Simulation summary

Crystal  Symmetry  Case  Theory  Remark  Result  experiment
Ir$_{2}$PtNiAl$_{4}$  P4mm, No. 99  point defect V$_\text{Al}$[0] (next to 6 Al, 4 Ir and 4 Pt), cell size N$_{atoms}$ = 32  r²SCAN  -  DOS near E$_{F}$ (about ±0.4 eV) 0.318 states/eV per atom  -
Sn2S2SeTe  Pm  -  PET-MAD-S 1.6 (machine-learned potential)  doubtful: it includes the strain energy of another functional's geometry  enthalpy of formation -0.34 eV/atom  -
Cs$_{2}$LuAgCl$_{6}$  Fm$\bar{3}$m, No. 225  point defect V$_\text{Lu}$[0], cell size N$_{atoms}$ = 40  PBEsol  doubtful: the moment doesn't fit the electron count, so bands are partly filled on this k-mesh  net spin magnetic moment per cell 0.829 μB; maximum spin magnetic moment on a single atom 0.096 μB  -
La3BiS2  P-3m1  (11-20) surface, 6.4 Å film  LDA (VWN)  -  calculated bandgap 0.00 eV  -
Sr$_{2}$Au$_{3}$Sn$_{4}$Ge  C222, No. 21  -  r²SCAN  -  a 6.699 angstrom; b-axis lattice constant 6.709 angstrom; unit-cell edge length c 11.32 angstrom  -
Sc$_{5}$ZrRh$_{4}$  P4/mmm, No. 123  -  r²SCAN  -  enthalpy of formation -0.86 eV/atom  -
V$_{3}$Ru$_{4}$Ni  I4/mmm, No. 139  (100) slab, 4.2 Å thick film  HSE06  -  work function 4.80 eV  -
Cs2CeCl6  Fm-3m, #225  (111) facet, 18.3 Å film  LDA  doubtful: it includes the strain energy of another functional's geometry  surface energy per unit area 0.08 J/m2  -
ScHf5N5  P-1  Se substituting for N (site 1 of 3), 1 in 15  r²SCAN  -  a 4.584 angstrom; b-axis lattice constant 5.626 angstrom; unit-cell edge length c 6.428 angstrom; ⟨d$_{NN}$⟩ (dopant site, 6-fold coordination) 2.500 angstrom; relative variation of the volume per atom 4.071 %  -
Hf$_{2}$TiSe$_{4}$Te$_{2}$  C2/m, No. 12  2D form, 1 monolayer  HSE06+D3(BJ)  doubtful: it includes the strain energy of another functional's geometry  enthalpy of formation -1.07 eV/atom  -
Ra$_{2}$TlTaO$_{6}$  Fm$\bar{3}$m, No. 225  -  PBEsol  -  calculated widest DOS gap near the Fermi level E$_{F}$ 2.276 eV; calculated HOMO-LUMO gap 2.276 eV  -
ordered Ge$_{0.4}$Si$_{0.6}$  C2/c, No. 15  (001) slab, H-terminated 12.4 Å slab  HSE06  -  calculated bandgap 1.72 eV  -
Ba$_{3}$ZnN$_{2}$O  P4/mmm, No. 123  (110) slab, 11.5 Å thick film  PBEsol  -  electron affinity 1.99 eV  -
fluorite-type PtSn$_{2}$  -  -  HSE06  doubtful  DOS near E$_{F}$ (about ±0.4 eV) 0.258 states/eV per atom  -
In$_{4}$Ga$_{3}$AlAs$_{8}$  Pm, No. 6  point defect Ga$_\text{As}$[0] (site 2 of 8), relative to the pure elements, supercell of 32 atoms  SOGGA  doubtful: it includes the strain energy of another functional's geometry  formation enthalpy 1.76 eV  -
Co$_{5}$NiCu$_{2}$  Pmm2, No. 25  point defect V$_\text{Ni}$[0], relative to the pure elements, supercell of 32 atoms  r²SCAN  -  formation enthalpy 1.63 eV  -
gamma-VH$_{2}$  -  point defect W$_\text{V}$, 1 out of 16  TM  doubtful: it includes the strain energy of another functional's geometry  substitutional energy 1.50 eV  -
Y4InSe3  I4/mmm  S substituting for Se (site 2 of 2), 1 in 15  TASK  -  DOS near E$_{F}$ (about ±0.4 eV) 0.254 states/eV per atom  -
V$_{5}$Cr$_{3}$  -  (110)-oriented film, thickness: approx. 8 Å  HSE06  -  work function 4.93 eV  -
CoCuIn$_{2}$  P6/mmm, No. 191  point defect In$_\text{Co}$[0], relative to the pure elements, supercell of 36 atoms  PBEsol  -  formation enthalpy 0.52 eV  -
1T-TiS$_{2}$  -  point defect Br$_\text{S}$, x_Br = 25%  r²SCAN+D3(BJ)  -  calculated HOMO-LUMO gap 0.000 eV  -
LaFI$_{2}$  -  point defect Bi$_\text{La}$ in a sheet, 1 out of 9  r²SCAN  -  electron affinity 3.68 eV  -
Li2Si3GeAs6  P1  -  r²SCAN  -  ρ 3.925 g/cm³; mean nearest-neighbor separation 2.358 angstrom; a 6.838 angstrom; b-axis lattice constant 6.845 angstrom; unit-cell edge length c 6.940 angstrom; mean bond length at the Ge site for 4-fold coordination 2.447 angstrom  -
Sr$_{2}$Zn$_{3}$O$_{5}$  Immm, No. 71  -  MACE-MPA-0 (machine-learned potential)  -  min. optical phonon freq. at Γ (imag. as negative) 62.03 cm^-1  -
Hf4RhCu  P4/mmm  Ag substituting for Cu, 1 in 4  PBEsol  -  substitutional energy 0.18 eV  -
NbGe$_{2}$  P3$_{2}$12, No. 153  point defect Zn$_\text{Ge}$, 1 out of 18  LDA  -  DOS near E$_{F}$ (about ±0.4 eV) 0.342 states/eV per atom  -
InAlBP$_{3}$  Pmn2$_{1}$, No. 31  (110) slab, 10.5 Å thick film  HSE06  -  calculated bandgap 1.11 eV  -
chalcopyrite AgGaTe$_{2}$  -  point defect Ti$_\text{Ag}$, 1 out of 8  LDA  doubtful: the moment doesn't fit the electron count, so bands are partly filled on this k-mesh  calculated widest DOS gap near the Fermi level E$_{F}$ 0.249 eV; calculated HOMO-LUMO gap 0.000 eV  undoped AgGaTe2 (I-42d): band gap 1.32 eV
A15 V$_{3}$Au  Pm$\bar{3}$n, No. 223  point defect Li$_\text{Au}$, 1 out of 8  r²SCAN  -  DOS near E$_{F}$ (about ±0.4 eV) 1.245 states/eV per atom  -
Ti2Co3Ir  Pmn21  -  PBEsol  -  ρ 10.48 g/cm³; mean nearest-neighbor separation 2.466 angstrom; a 3.716 angstrom; b-axis lattice constant 5.129 angstrom; unit-cell edge length c 7.730 angstrom; mean bond length at the Ir site for 12-fold coordination 2.602 angstrom  -
CaScCuS$_{3}$  Cmcm, No. 63  point defect Sr$_\text{Sc}$, 1 out of 6  r²SCAN  -  a 3.774 angstrom; b-axis lattice constant 12.56 angstrom; unit-cell edge length c 9.993 angstrom; ⟨d$_{NN}$⟩ (dopant site, 6-fold coordination) 2.856 angstrom; relative variation of the volume per atom 3.963 %  -
In3GaAs4  Pm  neutral As interstitial, 32-atom cell, from the pure elements  LDA  doubtful: it includes the strain energy of another functional's geometry  formation enthalpy 1.86 eV  -